Computed values

| crystal | symmetry | system | functional | remark | result | experiment |
|---|---|---|---|---|---|---|
| In2GeSiO7 | C2/m | C2/m order with 100% unlike pairs | MS2 | doubtful: it includes the strain energy of another functional's geometry | energy relative to the Cm order 0.458 meV/atom | - |
| TaTiSi2 | Cmmm, #65 | (010) biaxial strain, ε = -0.8% | PBE | - | density of states within about 0.2 eV of the Fermi level 0.499 states/eV per atom | - |
| CrPtS4 | P2/m, #10 | - | r2SCAN | doubtful: it includes the strain energy of another functional's geometry | energy of formation -0.58 eV per atom | - |
| MnFeNi2 | Pmmm, #47 | - | MACE-MPA-0 (machine-learned potential) | - | volume 11.6 Å³ per atom | - |
| A-Gd2O3 | - | - | MACE-MPA-0 (machine-learned potential) | - | energy relative to the Ia-3 structure 52.74 meV/atom | - |
| Sr2LaNbO6 | I4/m, #87 | - | MACE-MPA-0 (machine-learned potential) | without LO-TO splitting | top optical phonon 743 cm⁻¹ | - |
| Ti2TaMoCo8 | P3m1, #156 | - | PET-OMat-S (machine-learned potential) | - | elastic constant C44 62.86 GPa | - |
| CdCl2 | R-3m, #166 | uniaxial strain ∥ [1-100]: -0.75% | PET-OMat-S+D3(BJ) (machine-learned potential) | - | volume 25.2 Å³ per atom | unstrained CdCl2 (R-3m): volume 24.94 Å³/atom (diffraction) |
| WMoSSe3 | P3m1, #156 | (0001) biaxial strain, ε = -0.75% | PBE+D3(BJ) | - | mean electron mass 0.48 electron masses | - |
| zincblende BAs | - | +3.38% shear deformation between [110] and [001] | LDA | - | hole mass (harmonic mean over directions) 0.246 m_e; energy relative to the unstrained cell 7.378 meV/atom; shear stress 5.218 GPa | - |
| LaB2 | P6/mmm, #191 | biaxially strained by +3% in the (11-20) plane, cell otherwise fixed | PBE | doubtful | energy relative to the unstrained cell 17.27 meV/atom | - |
| Hf3S4Se2 | Cm, #8 | (010) biaxial strain, ε = +1% | PBE+D3(BJ) | - | lattice constant a 13.48 Å; lattice constant b 3.631 Å; lattice constant c 8.701 Å; density 6.631 g/cm³; mean distance to the nearest neighbour 2.562 Å; shortest distance from S to its first shell of neighbours 2.530 Å | - |
| rutile MoO2 | P42/mnm | +3.6% uniaxial strain along [001] | PBEsol | - | largest spin moment on one atom 1.726 μB | - |
| Al2BiSe4 | P4/nnc, #126 | - | PBEsol | - | volume 26.6 Å³ per atom | - |
| CoNiGeSi | Pmmm, #47 | pressurized to 6 GPa | PBEsol | - | longest distance from Ge to its first shell of neighbours 2.439 Å; change in volume -2.837 % | - |
| GaBP2 | R3m, #160 | biaxially strained by +1.6% in the (0001) plane, cell otherwise fixed | PET-OMat-S (machine-learned potential) | without LO-TO splitting | top optical phonon 703 cm⁻¹ | - |
| SnZnSSe | P4/mmm, #123 | - | PBE | - | calculated band gap 0.00 eV | - |
| GaAl3N4 | P-43m | - | MACE-MPA-0 (machine-learned potential) | - | volume 10.9 Å³ per atom | - |
| SnGe3C4 | C2/m, #12 | - | PBE0+D3(BJ)-ATM | doubtful: it includes the strain energy of another functional's geometry | energy relative to the Pm order -11.68 meV/atom | - |
| MoSSe | - | sheet, +3.6% uniaxial strain along a shortest lattice vector, other dimensions held | HSE06 | - | calculated band gap 1.68 eV | - |
| Ba2ScNbO6 | Amm2, #38 | - | PBEsol | - | energy of formation -3.19 eV per atom | - |
| GeSi7 | R3m, #160 | (0001) biaxial strain, ε = +1% | LDA | - | hole mass (harmonic mean over directions) 0.210 m_e; energy relative to the unstrained cell 2.841 meV/atom; mean in-plane stress, positive in tension 2.179 GPa | - |
| Tl2FBr | P4/mmm, #123 | - | LDA | - | lowest optical phonon at the zone centre (negative if imaginary) -116.1 cm⁻¹ | - |
| YHg | R-3m, #166 | - | LDA | - | volume 25.8 Å³ per atom | YHg (Pm-3m): volume 24.92 Å³/atom (diffraction) |